We ran r2SCAN meta-GGA on NbWCO (space group Pmma) and found that its crystal density is 11.41 g/cm3, its mean nearest-neighbour distance is 2.114 Å, its unit-cell edge length a is 5.636 Å, its b is 3.024 Å, its c is 5.207 Å and its mean O-site bond distance (CN = 6) is 2.312 Å.
When LaGdV2O8 (space group I-4m2, no. 119) is calculated with DFT (PBE), the ΔE_f is -3.03 eV/atom.
When ordered Si0.5Ge0.5 (space group P3m1, no. 156) (-0.75% uniaxial strain along [0001]) is calculated with DFT (PBEsol), the volume per atom is 21.3 Å³/atom.
When ordered Ta0.2Nb0.8N (space group R-3m, no. 166) is calculated with SevenNet-0 (machine-learned potential), the K_0 is 230 GPa.
We ran DFT (PBE) on PbCdSeTe (space group R3m) (on the lattice of PbHgSeTe) and found that its theoretical energy gap is 0.22 eV.
We ran PBE+U on NiSn3O2F10 (space group C2/m, no. 12) and found that its maximum site-projected spin moment is 1.870 μB.
We ran r2SCAN meta-GGA on Pb2ZrHfO6 (space group R3m, no. 160) and found that its hole effective mass (harmonic mean over directions) is 0.897 mₑ.
We ran DFT (PBE) on MnCo2O4 (space group I4_1/amd, no. 141) and found that its maximum site-projected spin moment is 3.915 μB.
We ran r2SCAN meta-GGA on anti-CdCl2-type Cs2O (space group R-3m, no. 166) (-2.25% biaxial strain in the (0001) plane, other dimensions held) and found that its lowest q = 0 optical phonon frequency ν_opt (minus sign if imaginary) is 53.23 1/cm.
When CuPt-ordered GaAs0.5Sb0.5 (space group R3m, no. 160) (-1.5% uniaxial strain along [0001]) is calculated with MS2, the density of states within about 0.2 eV of the Fermi energy is 0.015 states/eV per atom.
When HgZnSeTe (space group R3m, no. 160) is calculated with DFT-LDA (remark: doubtful: it includes the strain energy of another functional's geometry), the ΔE_f is -0.29 eV/atom.
When B1 VC is calculated with DFT (PBEsol), the elastic constant C44 is 195.4 GPa, the ν (Hill average) is 0.221, the polycrystalline P-wave velocity is 10.27 km/s, the polycrystalline shear wave velocity is 6.147 km/s and the Θ_D (elastic) is 983.2 K. In the lab, it shows a Poisson's ratio of 0.22 (cubic).
We ran MACE-MPA-0 (machine-learned potential) on Si2P2O (space group Cmc2_1, no. 36) (+1% biaxial strain in the (001) plane) and found that its volume per atom is 19.2 Å³/atom.
We ran PET-OMAD-S (machine-learned potential) on RbO3Br (space group R3m) and found that its lowest q = 0 optical phonon frequency ν_opt (minus sign if imaginary) is 71.84 1/cm.
When Ba2TiSnO6 (space group P4/mmm, no. 123) (-2.4% biaxial strain in the (100) plane) is calculated with DFT (PBE), the theoretical energy gap is 1.81 eV.
We ran DFT (PBE) on Co (space group Fm-3m) (spins alternating (111) planes) and found that its density of states within about 0.4 eV of the Fermi energy is 2.130 states/eV per atom and its maximum site-projected spin moment is 0.000 μB. Experimentally, Co (cubic close-packed (fcc), nanocrystalline, Fm-3m) has an ordered moment of 1.8 μB (film, 21.6 nm, for Co, 300 K, SQUID magnetometry).
We ran r2SCAN meta-GGA on NaLaTi2O6 (space group Imm2) and found that its total-energy difference E − E_P4/mmm is 10.64 meV per atom.
We ran PBE+U on ScMn3B4O12 (space group R32, no. 155) and found that its unit-cell edge length a is 9.568 Å and its c is 7.674 Å.
When Au5Ag3Sn8 (space group P-3m1) is calculated with DFT (PBEsol), the crystal density is 10.45 g/cm3, the mean nearest-neighbour distance is 2.794 Å, the unit-cell edge length a is 4.325 Å, the c is 22.16 Å and the mean Ag-site bond distance (CN = 8) is 2.857 Å.
We ran SevenNet-l3i5 (machine-learned potential) on La4BiSb (space group Cmmm, no. 65) and found that its ΔE_f is -0.84 eV/atom.
We ran DFT (PBE) on AuGaGeSe4 (space group I-4, no. 82) (+4.5% shear strain between [001] and [100]) and found that its mean nearest-neighbour distance is 2.453 Å, its shortest center-to-vertex distance in the Ga coordination polyhedron is 2.457 Å and its longest Ga bond length in the first coordination shell is 2.486 Å.
We ran DFT (PBEsol) on TaVO5 (space group Pm, no. 6) (at 1.5 GPa) and found that its theoretical energy gap is 0.91 eV.
When CSi3 (space group P3m1, no. 156) is calculated with PET-OMat-S (machine-learned potential), the K_0 is 112 GPa.
When ordered In0.75Ga0.25P (space group Cm, no. 8) is calculated with DFT (PBEsol), the K_0 is 70 GPa.
We ran HSE06@PBE on KBiHf2O6 (space group Amm2, no. 38) (+3% biaxial strain in the (001) plane) and found that its theoretical smallest direct gap is 5.044 eV.
When cubic PbHfO3 is calculated with revTPSS (remark: doubtful: it includes the strain energy of another functional's geometry), the ΔE_f is -2.56 eV/atom.
When ordered Sn0.5Ge0.5S (space group Cm, no. 8) is calculated with DFT-LDA, the crystal density is 5.072 g/cm3, the mean nearest-neighbour distance is 2.621 Å, the unit-cell edge length a is 6.776 Å, the b is 3.871 Å, the c is 6.752 Å and the conventional unit-cell parameter β is 109.2 degrees.
We ran HSE06 hybrid DFT on Zr4Cr3N7 (space group C2/m, no. 12) and found that its theoretical energy gap is 0.00 eV.
When ordered PbTe0.5S0.5 (space group Imma, no. 74) is calculated with DFT (PBEsol), the crystal density is 8.338 g/cm3, the mean nearest-neighbour distance is 2.988 Å, the unit-cell edge length a is 7.487 Å, the b is 7.753 Å, the c is 7.879 Å and the average distance from the Pb site to its first coordination shell is 3.326 Å.
We ran DFT-LDA on Cs3Ta2NbO9 (space group P-3m1, no. 164) (remark: doubtful: it includes the strain energy of another functional's geometry) and found that its ΔE_f is -2.73 eV/atom.
When ScB3N4 (space group C2/m, no. 12) is calculated with rev-vdW-DF2, the mean Sc-site bond distance (CN = 3) is 2.165 Å.
When MoVS4 (space group P-6m2) is calculated with DFT-LDA, the net magnetic moment μ is 0.00 μB per atom.